Formula & Space group & System & Theory & Remark & Result & experiment \\
\hline
cubic TaBaO3 & Pm-3m & - & PBEsol & - & resistivity at 300 K 9.0 μΩ cm & - \\
wurtzite GaP & P63mc & - & TASK & - & theoretical band gap 2.27 eV & GaP (P63mc): band gap = 2.19 eV (nanostructure, film, 10 K, photoluminescence excitation) \\
MgCd5S6 & Cm & -2.4% biaxial strain in the (010) plane & PBEsol & without LO-TO splitting & highest zone-center phonon 348 cm-1 & - \\
HfTi3Ge2C6 & P3m1 & on the lattice of HfTi3Si2C6 & B1WC & - & theoretical band gap 1.65 eV & - \\